compound, space group, system, theory, remark, top optical phonon [cm⁻¹], observed
ordered Al0.5Ga0.5N, R-3m, -, PET-OMAD-S (machine-learned potential), without LO-TO splitting, 665, -
HgS (mercury sulfide), P6_3mc, -, DFT-PBEsol, without LO-TO splitting, 284, "HgS (cinnabar, P3121): highest zone-centre phonon 347.6 cm⁻¹ (powder, Raman spectroscopy)"
LiZnPS4 (lithium zinc thiophosphate), I-4, at 4.5 gigapascals, DFT-PBEsol, without LO-TO splitting, 567, -
Pb1 Sr1, Cmcm, -, PET-OMAD-S (machine-learned potential), without LO-TO splitting, 114, -